First-principles data

We ran MACE-MPA-0 (machine-learned potential) on Ru3Ni3P4 in Pmm2, no. 25 and found that its atomic volume is 13 Å^3/atom.

We ran DFT (PBEsol) on Cd6S5Te in P3m1, no. 156 and found that its atomic volume is 26 Å^3/atom.

When FeNi in P3m1, no. 156 is calculated with DFT (PBE), the atomic volume is 11 Å^3/atom. Measurements on FeNi (P4/mmm) find a volume of 11.49 Å³/atom (diffraction).

We ran DFT (PBE) on CuFeP in P-62m, no. 189 (under an applied pressure of 4 GPa) and found that its atomic volume is 12 Å^3/atom.

We ran DFT (PBE) on PdP2 in C2/c (+1.5% biaxial strain in the (001) plane) and found that its atomic volume is 17 Å^3/atom.

We ran DFT (PBEsol) on W5Ge3 in P63/mcm, no. 193 ((10-10) plane strained biaxially by +0.5%) and found that its atomic volume is 15 Å^3/atom.

When Sn3S5Se in P3m1, no. 156 (under an applied pressure of 0.5 GPa) is calculated with PET-MAD-S 1.6+D3(BJ) (machine-learned potential), the atomic volume is 23 Å^3/atom.

We ran rev-vdW-DF2 on MgCu3S4 in P4mm, no. 99 and found that its atomic volume is 18 Å^3/atom.

When rock-salt NaBr ((001) plane strained biaxially by -1.2%) is calculated with DFT (PBEsol), the atomic volume is 26 Å^3/atom. In the lab, unstrained NaBr (Fm-3m) shows a volume of 26.65 Å³/atom (305 K, diffraction).

When Zr3NbO8 in R-3m, no. 166 is calculated with DFT (PBEsol), the atomic volume is 11 Å^3/atom.

When ordered ZrSe1.5Te0.5 in P-3m1, no. 164 is calculated with r2SCAN+D3(BJ), the atomic volume is 27 Å^3/atom.

When ordered Ga1.5Al0.5O3 in Cm, no. 8 (under uniaxial strain of +2% in the [010] direction) is calculated with PET-OMat-S+D3(BJ) (machine-learned potential), the atomic volume is 10 Å^3/atom.

When AgAu2N in P4/mmm (+0.5% biaxial strain in the (001) plane) is calculated with DFT (PBE), the atomic volume is 20 Å^3/atom.

When NaCuO in I4/mmm is calculated with DFT (PBE), the atomic volume is 16 Å^3/atom. Measurements on it find a volume of 15.27 Å³/atom (diffraction).

We ran DFT-LDA on Co2NiSi6 in I4/mmm and found that its atomic volume is 12 Å^3/atom.

When bct In is calculated with r2SCAN meta-GGA, the atomic volume is 26 Å^3/atom. When In (I4/mmm) is measured, the volume is 26.14 Å³/atom (diffraction).

We ran PBE+U on GdPr2Ga12 in Immm, no. 71 and found that its atomic volume is 21 Å^3/atom.

We ran DFT (PBE) on ordered In0.5Ga0.5As0.5Sb0.5 in R3m, no. 160 ((0001) plane strained biaxially by +3.6%) and found that its atomic volume is 32 Å^3/atom.

We ran PET-OMat-S+D3(BJ) (machine-learned potential) on AlB7N8 in Cm, no. 8 and found that its atomic volume is 9 Å^3/atom.

We ran DFT (PBE) on BiSmCuO4 in I4mm and found that its atomic volume is 14 Å^3/atom.

We ran r2SCAN meta-GGA on ordered Ca3Sn0.5Si0.5N in Fm-3m, no. 225 and found that its atomic volume is 23 Å^3/atom.

When HfZrCN in P1, no. 1 is calculated with DFT (PBE), the atomic volume is 12 Å^3/atom.

When Sr2ZrRuO6 in C2/m, no. 12 (under uniaxial strain of +0.75% in the [100] direction) is calculated with MACE-MPA-0 (machine-learned potential), the atomic volume is 14 Å^3/atom.

When ordered CsBr0.5I0.5 in P4/mmm, no. 123 is calculated with DFT (PBE), the atomic volume is 47 Å^3/atom.

We ran rev-vdW-DF2 on AlB2As3 in Cmcm, no. 63 and found that its atomic volume is 20 Å^3/atom.

When NaGaZr2O6 in P4/mmm is calculated with MACE-MPA-0 (machine-learned potential), the atomic volume is 15 Å^3/atom.

When Co6ZrSiGe5 in P-6m2 (+0.5% uniaxial strain along [1-100]) is calculated with DFT (PBEsol), the atomic volume is 13 Å^3/atom.

We ran DFT (PBE) on VCuO2 in P63/mmc, no. 194 (under an applied pressure of 3 GPa) and found that its atomic volume is 11 Å^3/atom.

We ran r2SCAN meta-GGA on K2AuF4 in C2/m, no. 12 (P2/c starting geometry) and found that its atomic volume is 17 Å^3/atom.

When ordered In0.5Al0.5Sb in P-4m2, no. 115 is calculated with PET-MAD-S 1.6+D3(BJ) (machine-learned potential), the atomic volume is 32 Å^3/atom.

When Sb3As in R-3m, no. 166 ((0001) plane strained biaxially by +3%) is calculated with PET-OMAD-S (machine-learned potential), the atomic volume is 28 Å^3/atom.

We ran r2SCAN meta-GGA on Cd3STe2 in I4/mmm, no. 139 and found that its atomic volume is 26 Å^3/atom.